Computed values

Sr5Bi2Te2S6 (P-3m1) was studied in r2SCAN+rVV10, where its lattice thermal conductivity along a at 300 K by the Boltzmann equation in r2SCAN equals 3.44 W/(m K), its lattice thermal conductivity along b at 300 K by the Boltzmann equation in r2SCAN equals 3.44 W/(m K), its lattice thermal conductivity along c at 300 K by the Boltzmann equation in r2SCAN equals 0.81 W/(m K), its free path beyond which half of the heat is carried at 300 K by the Boltzmann equation in r2SCAN equals 20.5 nm, its mean lattice thermal conductivity with one isotope of each element at 300 K by the Boltzmann equation in r2SCAN equals 2.58 W/(m K) and its share of the heat-carrying phonons' scattering that is by four-phonon collisions at 300 K by the Boltzmann equation in r2SCAN equals 8.2 %.
Ag$_{2}$ZnSiSe$_{3}$S (#8) was studied in r²SCAN, where its lattice thermal conductivity along a at 300 K by the Boltzmann equation in r2SCAN equals 0.80 W/(m K), its lattice thermal conductivity along b at 300 K by the Boltzmann equation in r2SCAN equals 0.74 W/(m K), its lattice thermal conductivity along c at 300 K by the Boltzmann equation in r2SCAN equals 0.60 W/(m K), its free path beyond which half of the heat is carried at 300 K by the Boltzmann equation in r2SCAN equals 5.6 nm, its mean lattice thermal conductivity with one isotope of each element at 300 K by the Boltzmann equation in r2SCAN equals 0.71 W/(m K) and its share of the heat-carrying phonons' scattering that is by four-phonon collisions at 300 K by the Boltzmann equation in r2SCAN equals 25.2 %.
Within r²SCAN, Mg2Si2As3P (C2) is found to have a lattice thermal conductivity along a at 300 K by the Boltzmann equation in r2SCAN of 18.01 W/(m K), a lattice thermal conductivity along b at 300 K by the Boltzmann equation in r2SCAN of 17.02 W/(m K), a lattice thermal conductivity along c at 300 K by the Boltzmann equation in r2SCAN of 17.66 W/(m K), a free path beyond which half of the heat is carried at 300 K by the Boltzmann equation in r2SCAN of 221.2 nm, a mean lattice thermal conductivity with one isotope of each element at 300 K by the Boltzmann equation in r2SCAN of 17.84 W/(m K) and a share of the heat-carrying phonons' scattering that is by four-phonon collisions at 300 K by the Boltzmann equation in r2SCAN of 7.5 %.
Within r²SCAN, GeMoO4 (I41md) (remark: without scattering by electrons or spins) is found to have a lattice thermal conductivity along a at 300 K by the Boltzmann equation in r2SCAN of 18.44 W/(m K), a lattice thermal conductivity along b at 300 K by the Boltzmann equation in r2SCAN of 18.44 W/(m K), a lattice thermal conductivity along c at 300 K by the Boltzmann equation in r2SCAN of 31.35 W/(m K), a mean lattice thermal conductivity with one isotope of each element at 300 K by the Boltzmann equation in r2SCAN of 23.54 W/(m K) and a lattice thermal conductivity in its best direction at 300 K by the Boltzmann equation in r2SCAN of 31.35 W/(m K).
ordered Cd$_{0.75}$Zn$_{0.25}$S (#215) was studied in r2SCAN+rVV10, where its lattice thermal conductivity along a at 300 K by the Boltzmann equation in r2SCAN equals 9.38 W/(m K), its lattice thermal conductivity along b at 300 K by the Boltzmann equation in r2SCAN equals 9.38 W/(m K), its lattice thermal conductivity along c at 300 K by the Boltzmann equation in r2SCAN equals 9.38 W/(m K), its free path beyond which half of the heat is carried at 300 K by the Boltzmann equation in r2SCAN equals 110.8 nm, its mean lattice thermal conductivity with one isotope of each element at 300 K by the Boltzmann equation in r2SCAN equals 9.81 W/(m K) and its share of the heat-carrying phonons' scattering that is by four-phonon collisions at 300 K by the Boltzmann equation in r2SCAN equals 29.6 %.
Within r²SCAN, Na$_{2}$MnCl$_{4}$ (#55) (remark: without scattering by spins) is found to have a lattice thermal conductivity along a at 300 K by the Boltzmann equation in r2SCAN of 0.91 W/(m K), a lattice thermal conductivity along b at 300 K by the Boltzmann equation in r2SCAN of 0.90 W/(m K), a lattice thermal conductivity along c at 300 K by the Boltzmann equation in r2SCAN of 1.49 W/(m K), a mean lattice thermal conductivity with one isotope of each element at 300 K by the Boltzmann equation in r2SCAN of 1.10 W/(m K) and a lattice thermal conductivity in its best direction at 300 K by the Boltzmann equation in r2SCAN of 1.49 W/(m K).
Within r²SCAN, Y3GaSe2 (Immm) (remark: without scattering by electrons; metallic, and in good metals electrons carry most of the heat; the lattice part leaves out scattering by electrons, so may be too high) is found to have a lattice thermal conductivity along a at 300 K by the Boltzmann equation in r2SCAN of 17.97 W/(m K), a lattice thermal conductivity along b at 300 K by the Boltzmann equation in r2SCAN of 25.06 W/(m K), a lattice thermal conductivity along c at 300 K by the Boltzmann equation in r2SCAN of 16.00 W/(m K), a mean lattice thermal conductivity with one isotope of each element at 300 K by the Boltzmann equation in r2SCAN of 20.64 W/(m K) and a lattice thermal conductivity in its best direction at 300 K by the Boltzmann equation in r2SCAN of 25.06 W/(m K).
Dy2ZrS5 (Pnma) was studied in r²SCAN, where its lattice thermal conductivity along a at 300 K by the Boltzmann equation in r2SCAN equals 2.26 W/(m K), its lattice thermal conductivity along b at 300 K by the Boltzmann equation in r2SCAN equals 3.21 W/(m K), its lattice thermal conductivity along c at 300 K by the Boltzmann equation in r2SCAN equals 2.91 W/(m K), its free path beyond which half of the heat is carried at 300 K by the Boltzmann equation in r2SCAN equals 44.3 nm, its mean lattice thermal conductivity with one isotope of each element at 300 K by the Boltzmann equation in r2SCAN equals 2.81 W/(m K) and its share of the heat-carrying phonons' scattering that is by four-phonon collisions at 300 K by the Boltzmann equation in r2SCAN equals 3.4 %.
Within r2SCAN+rVV10, AgIn$_{3}$Sb$_{2}$Se$_{2}$ (#115) (remark: without scattering by electrons) is found to have a lattice thermal conductivity along a at 300 K by the Boltzmann equation in r2SCAN of 1.84 W/(m K), a lattice thermal conductivity along b at 300 K by the Boltzmann equation in r2SCAN of 1.84 W/(m K), a lattice thermal conductivity along c at 300 K by the Boltzmann equation in r2SCAN of 0.73 W/(m K), a mean lattice thermal conductivity with one isotope of each element at 300 K by the Boltzmann equation in r2SCAN of 1.47 W/(m K) and a lattice thermal conductivity in its best direction at 300 K by the Boltzmann equation in r2SCAN of 1.84 W/(m K).
Within r2SCAN+rVV10, MgSnP2 (I-42d) is found to have a lattice thermal conductivity along a at 300 K by the Boltzmann equation in r2SCAN of 17.87 W/(m K), a lattice thermal conductivity along b at 300 K by the Boltzmann equation in r2SCAN of 17.87 W/(m K), a lattice thermal conductivity along c at 300 K by the Boltzmann equation in r2SCAN of 20.31 W/(m K), a free path beyond which half of the heat is carried at 300 K by the Boltzmann equation in r2SCAN of 239.0 nm, a mean lattice thermal conductivity with one isotope of each element at 300 K by the Boltzmann equation in r2SCAN of 19.71 W/(m K) and a share of the heat-carrying phonons' scattering that is by four-phonon collisions at 300 K by the Boltzmann equation in r2SCAN of 8.2 %.
Within r²SCAN, Hf$_{2}$TiO$_{6}$ (#136) is found to have a lattice thermal conductivity along a at 300 K by the Boltzmann equation in r2SCAN of 7.11 W/(m K), a lattice thermal conductivity along b at 300 K by the Boltzmann equation in r2SCAN of 7.11 W/(m K), a lattice thermal conductivity along c at 300 K by the Boltzmann equation in r2SCAN of 8.28 W/(m K), a free path beyond which half of the heat is carried at 300 K by the Boltzmann equation in r2SCAN of 19.9 nm, a mean lattice thermal conductivity with one isotope of each element at 300 K by the Boltzmann equation in r2SCAN of 7.55 W/(m K) and a share of the heat-carrying phonons' scattering that is by four-phonon collisions at 300 K by the Boltzmann equation in r2SCAN of 11.1 %.
Within r²SCAN, RuGa$_{2}$ (#70) is found to have a lattice thermal conductivity along a at 300 K by the Boltzmann equation in r2SCAN of 6.28 W/(m K), a lattice thermal conductivity along b at 300 K by the Boltzmann equation in r2SCAN of 5.96 W/(m K), a lattice thermal conductivity along c at 300 K by the Boltzmann equation in r2SCAN of 10.39 W/(m K), a free path beyond which half of the heat is carried at 300 K by the Boltzmann equation in r2SCAN of 20.5 nm, a mean lattice thermal conductivity with one isotope of each element at 300 K by the Boltzmann equation in r2SCAN of 7.76 W/(m K) and a share of the heat-carrying phonons' scattering that is by four-phonon collisions at 300 K by the Boltzmann equation in r2SCAN of 7.6 %. In the lab, it shows a thermal conductivity of 7 W/(m K) (polycrystal, 95% dense, 295 K, laser flash).
CaYAlSiO$_{6}$ (#7) was studied in r²SCAN, where its lattice thermal conductivity along a at 300 K by the Boltzmann equation in r2SCAN equals 5.35 W/(m K), its lattice thermal conductivity along b at 300 K by the Boltzmann equation in r2SCAN equals 6.12 W/(m K), its lattice thermal conductivity along c at 300 K by the Boltzmann equation in r2SCAN equals 5.89 W/(m K), its free path beyond which half of the heat is carried at 300 K by the Boltzmann equation in r2SCAN equals 41.9 nm, its mean lattice thermal conductivity with one isotope of each element at 300 K by the Boltzmann equation in r2SCAN equals 5.80 W/(m K) and its share of the heat-carrying phonons' scattering that is by four-phonon collisions at 300 K by the Boltzmann equation in r2SCAN equals 4.7 %.
Within r2SCAN+rVV10, In$_{5}$SnSb$_{3}$Te (#1) (remark: without scattering by electrons) is found to have a lattice thermal conductivity along a at 300 K by the Boltzmann equation in r2SCAN of 5.63 W/(m K), a lattice thermal conductivity along b at 300 K by the Boltzmann equation in r2SCAN of 5.71 W/(m K), a lattice thermal conductivity along c at 300 K by the Boltzmann equation in r2SCAN of 5.64 W/(m K), a mean lattice thermal conductivity with one isotope of each element at 300 K by the Boltzmann equation in r2SCAN of 5.72 W/(m K) and a lattice thermal conductivity in its best direction at 300 K by the Boltzmann equation in r2SCAN of 5.79 W/(m K).
Within r²SCAN, CaB$_{2}$C$_{6}$ (#42) is found to have a lattice thermal conductivity along a at 300 K by the Boltzmann equation in r2SCAN of 83.43 W/(m K), a lattice thermal conductivity along b at 300 K by the Boltzmann equation in r2SCAN of 10.15 W/(m K), a lattice thermal conductivity along c at 300 K by the Boltzmann equation in r2SCAN of 72.77 W/(m K), a free path beyond which half of the heat is carried at 300 K by the Boltzmann equation in r2SCAN of 34.5 nm, a mean lattice thermal conductivity with one isotope of each element at 300 K by the Boltzmann equation in r2SCAN of 62.63 W/(m K) and a share of the heat-carrying phonons' scattering that is by four-phonon collisions at 300 K by the Boltzmann equation in r2SCAN of 5.0 %.
ZnIn$_{2}$SnP$_{4}$ (#121) was studied in r²SCAN, where its lattice thermal conductivity along a at 300 K by the Boltzmann equation in r2SCAN equals 38.14 W/(m K), its lattice thermal conductivity along b at 300 K by the Boltzmann equation in r2SCAN equals 38.14 W/(m K), its lattice thermal conductivity along c at 300 K by the Boltzmann equation in r2SCAN equals 38.65 W/(m K), its free path beyond which half of the heat is carried at 300 K by the Boltzmann equation in r2SCAN equals 436.6 nm, its mean lattice thermal conductivity with one isotope of each element at 300 K by the Boltzmann equation in r2SCAN equals 40.74 W/(m K) and its share of the heat-carrying phonons' scattering that is by four-phonon collisions at 300 K by the Boltzmann equation in r2SCAN equals 19.6 %.